DFT results

WC run on rhombohedral AgBiSe2 (R-3m), at 1.5 GPa finished: onset of the high-absorption region (α ≥ 10/μm) = 1.262 eV, reflectance at 589 nm = 65.88 %, refractive index at 589 nm = 6.124, extinction coefficient k at 589 nm = 4.587, refractive index at 193 nm = 1.107, extinction coefficient k at 193 nm = 1.431
r2SCAN run on cubic lanthanum aluminate finished: onset of the high-absorption region (α ≥ 10/μm) = 5.189 eV, reflectance at 589 nm = 13.02 %, refractive index at 589 nm = 2.129, extinction coefficient k at 589 nm = 0.000, refractive index at 193 nm = 2.176, extinction coefficient k at 193 nm = 0.805; vs expt.: LaAlO3 (R-3c): refractive index = 2 (at 1240 nm, spectroscopic ellipsometry)
r2SCAN run on Ga7P2As3Sb2 (Cm) finished: onset of the high-absorption region (α ≥ 10/μm) = 2.069 eV, reflectance at 589 nm = 39.19 %, refractive index at 589 nm = 4.282, extinction coefficient k at 589 nm = 0.518, refractive index at 193 nm = 1.201, extinction coefficient k at 193 nm = 2.647
HSE06 run on trigonal Sr2SH2 (P-3m1) finished: onset of the high-absorption region (α ≥ 10/μm) = 4.290 eV, reflectance at 589 nm = 10.93 %, refractive index at 589 nm = 1.988, extinction coefficient k at 589 nm = 0.000, refractive index at 193 nm = 2.412, extinction coefficient k at 193 nm = 0.905
r2SCAN run on chalcopyrite-type CuPN2, -2.4% [001] uniaxial strain, lateral dimensions fixed finished: onset of the high-absorption region (α ≥ 10/μm) = 3.571 eV, reflectance at 589 nm = 18.92 %, refractive index at 589 nm = 2.539, extinction coefficient k at 589 nm = 0.000, refractive index at 193 nm = 2.229, extinction coefficient k at 193 nm = 1.051
HSE06 run on Ba2TiGeO6 (P4/mmm), on the lattice of Ba2ZrGeO6 finished: onset of the high-absorption region (α ≥ 10/μm) = 4.040 eV, reflectance at 589 nm = 14.50 %, refractive index at 589 nm = 2.230, extinction coefficient k at 589 nm = 0.000, refractive index at 193 nm = 1.818, extinction coefficient k at 193 nm = 0.643
PBEsol0 run on trigonal LaHfSbO6 (P312), (11-20) biaxial strain, ε = -0.5% finished: onset of the high-absorption region (α ≥ 10/μm) = 6.655 eV, reflectance at 589 nm = 9.025 %, refractive index at 589 nm = 1.859, extinction coefficient k at 589 nm = 0.000, refractive index at 193 nm = 2.320, extinction coefficient k at 193 nm = 0.052
LDA run on rhombohedral AgYS2 (R3m) finished: onset of the high-absorption region (α ≥ 10/μm) = 2.402 eV, reflectance at 589 nm = 30.43 %, refractive index at 589 nm = 3.460, extinction coefficient k at 589 nm = 0.049, refractive index at 193 nm = 1.669, extinction coefficient k at 193 nm = 1.840
LAK run on monoclinic H4CuO2F2 (C2/m) finished: onset of the high-absorption region (α ≥ 10/μm) = 5.377 eV, reflectance at 589 nm = 4.985 %, refractive index at 589 nm = 1.575, extinction coefficient k at 589 nm = 0.019, refractive index at 193 nm = 1.404, extinction coefficient k at 193 nm = 0.198; vs expt.: refractive index = 1.534 (powder, at 589 nm, greatest principal value, grain immersion)
PBE0 run on HfZrTiS3Se3 (Cm) finished: onset of the high-absorption region (α ≥ 10/μm) = 2.204 eV, reflectance at 589 nm = 34.91 %, refractive index at 589 nm = 3.868, extinction coefficient k at 589 nm = 0.268, refractive index at 193 nm = 2.263, extinction coefficient k at 193 nm = 1.641
B3PW91 run on perovskite cadmium titanate (Pnma) finished: onset of the high-absorption region (α ≥ 10/μm) = 4.300 eV, reflectance at 589 nm = 16.81 %, refractive index at 589 nm = 2.390, extinction coefficient k at 589 nm = 0.000, refractive index at 193 nm = 1.723, extinction coefficient k at 193 nm = 1.429
HSE06 run on SnGeO2 (Pc), -0.5% biaxial strain in the (010) plane finished: onset of the high-absorption region (α ≥ 10/μm) = 3.650 eV, reflectance at 589 nm = 18.70 %, refractive index at 589 nm = 2.524, extinction coefficient k at 589 nm = 0.000, refractive index at 193 nm = 1.763, extinction coefficient k at 193 nm = 1.300
PBEsol run on OII-hafnium oxide, [010] axis strained uniaxially by +2% finished: onset of the high-absorption region (α ≥ 10/μm) = 5.078 eV, reflectance at 589 nm = 18.05 %, refractive index at 589 nm = 2.477, extinction coefficient k at 589 nm = 0.000, refractive index at 193 nm = 3.220, extinction coefficient k at 193 nm = 1.069; vs expt.: unstrained HfO2 (phase not stated): refractive index = 1.95 (infrared)
PBE0-1/3 run on monoclinic K2AuLiTe2 (C2/m) finished: onset of the high-absorption region (α ≥ 10/μm) = 4.229 eV, reflectance at 589 nm = 12.85 %, refractive index at 589 nm = 2.117, extinction coefficient k at 589 nm = 0.000, refractive index at 193 nm = 1.988, extinction coefficient k at 193 nm = 1.538
r2SCAN run on HgTe (P3221), -3.6% uniaxial strain along [0001], other dimensions held finished: onset of the high-absorption region (α ≥ 10/μm) = 1.853 eV, reflectance at 589 nm = 52.95 %, refractive index at 589 nm = 5.477, extinction coefficient k at 589 nm = 2.149, refractive index at 193 nm = 1.108, extinction coefficient k at 193 nm = 1.591; vs expt.: unstrained HgTe (F-43m): refractive index = 3.7
r2SCAN run on orthorhombic ScGa2YN4 (Pmm2) finished: onset of the high-absorption region (α ≥ 10/μm) = 3.406 eV, reflectance at 589 nm = 20.95 %, refractive index at 589 nm = 2.688, extinction coefficient k at 589 nm = 0.000, refractive index at 193 nm = 2.057, extinction coefficient k at 193 nm = 1.641
CAM-B3LYP run on cubic Fr2TeCl6 (Fm-3m), (110) biaxial strain, ε = +1.6% finished: onset of the high-absorption region (α ≥ 10/μm) = 6.350 eV, reflectance at 589 nm = 7.487 %, refractive index at 589 nm = 1.753, extinction coefficient k at 589 nm = 0.000, refractive index at 193 nm = 2.689, extinction coefficient k at 193 nm = 0.279
HSE06+D3(BJ) run on monoclinic sulfur trioxide (SO3) (P2_1/c), shear strain of +2.25% between the [001] and [010] directions finished: onset of the high-absorption region (α ≥ 10/μm) = 8.481 eV, reflectance at 589 nm = 5.785 %, refractive index at 589 nm = 1.633, extinction coefficient k at 589 nm = 0.000, refractive index at 193 nm = 1.801, extinction coefficient k at 193 nm = 0.000
GW (G0W0@r2SCAN) run on Ge2SiN4 (I-42d), +1% uniaxial strain along [001] finished: onset of the high-absorption region (α ≥ 10/μm) = 6.021 eV, reflectance at 589 nm = 12.85 %, refractive index at 589 nm = 2.118, extinction coefficient k at 589 nm = 0.000, refractive index at 193 nm = 2.586, extinction coefficient k at 193 nm = 0.219
PBEsol run on monoclinic Na2Li2TiS2O2 (C2/m) finished: onset of the high-absorption region (α ≥ 10/μm) = 1.861 eV, reflectance at 589 nm = 28.00 %, refractive index at 589 nm = 2.940, extinction coefficient k at 589 nm = 0.900, refractive index at 193 nm = 1.942, extinction coefficient k at 193 nm = 0.968
DSH run on Cu2AlBS4 (Aem2) finished: onset of the high-absorption region (α ≥ 10/μm) = 3.692 eV, reflectance at 589 nm = 20.71 %, refractive index at 589 nm = 2.670, extinction coefficient k at 589 nm = 0.000, refractive index at 193 nm = 2.451, extinction coefficient k at 193 nm = 1.260
GW (G0W0@r2SCAN) run on tetragonal Pb3CdSe4 (I4/mmm) finished: onset of the high-absorption region (α ≥ 10/μm) = 2.009 eV, reflectance at 589 nm = 47.05 %, refractive index at 589 nm = 5.276, refractive index at 193 nm = 1.019, extinction coefficient k at 193 nm = 1.627
HSE06 run on monoclinic InLaGe2O7 (C2/m) finished: onset of the high-absorption region (α ≥ 10/μm) = 5.730 eV, reflectance at 589 nm = 9.279 %, refractive index at 589 nm = 1.876, extinction coefficient k at 589 nm = 0.000, refractive index at 193 nm = 2.242, extinction coefficient k at 193 nm = 0.273
PBE0 run on CuAu-ordered CuInS2 (P-4m2), -1.6% biaxial strain in the (001) plane finished: onset of the high-absorption region (α ≥ 10/μm) = 2.634 eV, reflectance at 589 nm = 22.71 %, refractive index at 589 nm = 2.778, extinction coefficient k at 589 nm = 0.323, refractive index at 193 nm = 2.465, extinction coefficient k at 193 nm = 1.459; vs expt.: unstrained CuInS2 (chalcopyrite, I-42d): refractive index = 2.6
r2SCAN run on MgTe (Fm-3m), +1% uniaxial strain along [001], other dimensions held finished: onset of the high-absorption region (α ≥ 10/μm) = 2.960 eV, reflectance at 589 nm = 26.23 %, refractive index at 589 nm = 3.100, extinction coefficient k at 589 nm = 0.000, refractive index at 193 nm = 1.670, extinction coefficient k at 193 nm = 2.760
r2SCAN run on orthorhombic barium metasilicate, (001) biaxial strain, ε = +1.2% finished: onset of the high-absorption region (α ≥ 10/μm) = 6.485 eV, reflectance at 589 nm = 6.962 %, refractive index at 589 nm = 1.717, extinction coefficient k at 589 nm = 0.000, refractive index at 193 nm = 2.152, extinction coefficient k at 193 nm = 0.130; vs expt.: unstrained BaSiO3 (P212121): refractive index = 1.67
r2SCAN run on Cs2NaSbF6 (Fm-3m) finished: onset of the high-absorption region (α ≥ 10/μm) = 4.810 eV, reflectance at 589 nm = 6.428 %, refractive index at 589 nm = 1.679, extinction coefficient k at 589 nm = 0.000, refractive index at 193 nm = 1.472, extinction coefficient k at 193 nm = 0.000
rev-vdW-DF2 run on orthorhombic sulfur dioxide (SO2) (Aea2), [100] axis strained uniaxially by +1.6% finished: onset of the high-absorption region (α ≥ 10/μm) = 3.402 eV, reflectance at 589 nm = 9.273 %, refractive index at 589 nm = 1.876, extinction coefficient k at 589 nm = 0.000, refractive index at 193 nm = 1.646, extinction coefficient k at 193 nm = 0.017; vs expt.: SO2 (Aea2): refractive index = 1.48 (film, at 670 nm, 85 K, two-angle laser interferometry)
HSE06+D3(BJ) run on SrCaBi4O8 (Cm) finished: onset of the high-absorption region (α ≥ 10/μm) = 4.102 eV, reflectance at 589 nm = 14.52 %, refractive index at 589 nm = 2.231, extinction coefficient k at 589 nm = 0.000, refractive index at 193 nm = 2.239, extinction coefficient k at 193 nm = 1.191
HSE06 run on ordered chalcopyrite zinc tin phosphide, (001) biaxial strain, ε = -2% finished: onset of the high-absorption region (α ≥ 10/μm) = 2.675 eV, reflectance at 589 nm = 29.34 %, refractive index at 589 nm = 3.361, extinction coefficient k at 589 nm = 0.089, refractive index at 193 nm = 1.964, extinction coefficient k at 193 nm = 2.808
TASK run on rhombohedral NaCdF3 (R3c) finished: onset of the high-absorption region (α ≥ 10/μm) = 7.409 eV, reflectance at 589 nm = 2.033 %, refractive index at 589 nm = 1.333, extinction coefficient k at 589 nm = 0.000, refractive index at 193 nm = 1.450, extinction coefficient k at 193 nm = 0.001
PBEsol run on rhombohedral KBiTi2O6 (R3) finished: onset of the high-absorption region (α ≥ 10/μm) = 3.042 eV, reflectance at 589 nm = 22.58 %, refractive index at 589 nm = 2.811, extinction coefficient k at 589 nm = 0.000, refractive index at 193 nm = 1.810, extinction coefficient k at 193 nm = 1.633